crystal, symmetry, case, theory, remark, result, experiment
α-Ti, P63/mmc, +1.5% uniaxial strain along [1-100], DFT-PBE, -, softest optical mode frequency at q = 0 (negative if unstable) 133.3 cm-1, -
hexagonal ordered Sn0.5Si0.5O2, #187, -, DFT (LDA), -, softest optical mode frequency at q = 0 (negative if unstable) -118.2 cm-1, -
tetragonal Ga5N4Sb, #119, -, PET-OMAD-S (machine-learned potential), -, softest optical mode frequency at q = 0 (negative if unstable) 19.89 cm-1, -
La3Ti2RuO9, P4/mmm, -, MACE-MPA-0 (machine-learned potential), -, softest optical mode frequency at q = 0 (negative if unstable) -138.4 cm-1, -
SnSe2 (tin(IV) selenide), -, "2D sheet, isotropic in-plane strain of +1.2%", SevenNet-l3i5 (machine-learned potential), -, softest optical mode frequency at q = 0 (negative if unstable) 95.08 cm-1, -
wolframite-type magnesium tungsten oxide, -, biaxially strained by +1.6% in the (100) plane, DFT-PBEsol, -, softest optical mode frequency at q = 0 (negative if unstable) 95.89 cm-1; ⟨ε∞⟩ 4.432; isotropically averaged refractive index n(λ → ∞) 2.105, "unstrained MgWO4 (P2/c): refractive index 1.988 (at 633 nm, least principal value, prism coupler)"
trigonal ordered ZnSe0.5Te0.5, #156, biaxially strained by +1.5% in the (11-20) plane, PET-OMat-S (machine-learned potential), -, softest optical mode frequency at q = 0 (negative if unstable) 44.67 cm-1, -
wurtzite GaN, P63mc, +2% uniaxial strain along [1-100], PET-OMat-S (machine-learned potential), -, softest optical mode frequency at q = 0 (negative if unstable) 145.4 cm-1, -
monoclinic Si3N2P2, #11, -, DFT-PBEsol, -, softest optical mode frequency at q = 0 (negative if unstable) 104.7 cm-1, -
Mg2CdZn2O5, R3m, -, MACE-MPA-0 (machine-learned potential), -, softest optical mode frequency at q = 0 (negative if unstable) 45.04 cm-1, -
GeSiN2O, Cm, -0.75% biaxial strain in the (100) plane, DFT-PBEsol, -, softest optical mode frequency at q = 0 (negative if unstable) 211.6 cm-1; ⟨ε∞⟩ 3.729; isotropically averaged refractive index n(λ → ∞) 1.931, -
cubic SrSnO3 (strontium stannate), #221, under 20 GPa, rigid-ion Morse (force field), -, softest optical mode frequency at q = 0 (negative if unstable) 148.6 cm-1, -
orthorhombic SiSe2 (silicon diselenide), #72, same cell size and shape as SiS2, rev-vdW-DF2, -, softest optical mode frequency at q = 0 (negative if unstable) 81.04 cm-1, -
tetragonal CoNiSi4, #123, biaxially strained by -1.5% in the (001) plane, GFN1-xTB (tight binding), -, softest optical mode frequency at q = 0 (negative if unstable) 42.15 cm-1, -
cubic LaGa6, #221, -, MACE-MPA-0 (machine-learned potential), -, softest optical mode frequency at q = 0 (negative if unstable) -70.73 cm-1, -
tetragonal ordered CdS0.5Se0.5, #123, +0.8% uniaxial strain parallel to [001], PBEsol+SOC, -, softest optical mode frequency at q = 0 (negative if unstable) 42.27 cm-1, -
trigonal selenium, -, biaxially strained by +3% in the (0001) plane, DFT (LDA), doubtful: it relaxed to a cell whose proportions differ from the given one's by over 8%, softest optical mode frequency at q = 0 (negative if unstable) 128.9 cm-1, -
CuAu-ordered Al0.5Ga0.5N, -, -, DFT-PBEsol, -, softest optical mode frequency at q = 0 (negative if unstable) 251.5 cm-1; ⟨ε∞⟩ 5.189; isotropically averaged refractive index n(λ → ∞) 2.278; optical birefringence (extraordinary minus ordinary) -0.007, "Al0.5Ga0.5N (alloy, P63mc): electronic permittivity 4.4 (film, in the basal plane, infrared ellipsometry)"
orthorhombic Ta2O5 (tantalum(V) oxide), #65, +2% uniaxial strain parallel to [010], PET-OMAD-S (machine-learned potential), -, softest optical mode frequency at q = 0 (negative if unstable) 37.96 cm-1, -
alpha-platinum(IV) oxide, #164, "(0001) in-plane biaxial strain of +3.6%, no out-of-plane cell relaxation", PBE+D3(BJ), -, softest optical mode frequency at q = 0 (negative if unstable) 461.6 cm-1; ⟨ε∞⟩ 9.677, -
tetragonal NaAgTe, #129, -, DFT-PBE, -, softest optical mode frequency at q = 0 (negative if unstable) 30.84 cm-1, -
cubic NaAgO, #216, -, DFT-PBEsol, -, softest optical mode frequency at q = 0 (negative if unstable) 115.7 cm-1, -
rhombohedral Al3CoN, #160, -, PET-OMat-S (machine-learned potential), -, softest optical mode frequency at q = 0 (negative if unstable) 81.51 cm-1, -
rhombohedral Bi4Te2Se, #166, -0.8% uniaxial strain parallel to [1-100], PET-OMAD-S+D3(BJ) (machine-learned potential), -, softest optical mode frequency at q = 0 (negative if unstable) 35.52 cm-1, -